## Pt₈Al intermetallic (Cmmm)
r²SCAN results
volume: 15.1 Å³/atom

## Na₂₃AuSi₁₂O₃₆ (P1)
HSE06 results
computed band gap: 5.23 eV

## RuSn intermetallic (P2₁3)
HSE06 results
computed band gap: 0.42 eV

## Na4PtO5 (I4/m)
r²SCAN results
bulk modulus: 56 GPa

## Zn₃Ga₃O₈ (zinc gallium oxide) (R-3m)
r²SCAN results
formation energy: -1.80 eV/atom

## Li₆Mo₂Te₃Se₄ (C2)
r2SCAN+rVV10 results
net magnetic moment: 0.00 μB/atom

## NbO₂ (niobium oxide) (I4₁/amd), (103) surface plane
r²SCAN results
work function: 2.79 eV

## GdSb₁₇As₆TeS₃₅ (P1)
r2SCAN+rVV10 results
density: 4.46 g/cm³
energy above competing phases: 21 meV/atom
cohesive energy: 3.35 eV/atom

## Ca₂₃PbW₇PoO₄₈ (P1)
r2SCANh results
formation energy: -2.90 eV/atom

## Sb₄Te (R-3m)
r2SCAN+D4 results
density: 6.66 g/cm³
energy above competing phases: 51 meV/atom
states at Fermi level: 0.32 per eV per atom

## YVO₄ (yttrium vanadium oxide) (I4₁/amd)
r2SCAN+U results
computed least direct gap: 3.37 eV
computed band gap with spin-orbit coupling: 3.37 eV
experiment: band gap 3.8 eV, band gap 3.7 eV (host lattice of activated phosphor)

## Cu₃VTe₃Se (R3m)
HSE06 results
computed band gap: 1.10 eV

## beta-As₂Te₃ (R-3m)
r2SCAN+D4 results
shear modulus: 21 GPa
Young's modulus: 52 GPa

## Sc₂HfGeSe₆ (C2/m)
r²SCAN results
volume: 25.0 Å³/atom

## Ho3Cu3AlSi2 (Amm2), (102) surface
r²SCAN results
surface energy: 1.53 J/m2

## Fe3Pt (P4/mbm)
r²SCAN results
net magnetic moment: 2.33 μB/atom
experiment: Fe0.75Pt0.25 (Pm-3m): saturation moment per atom 2.15 μB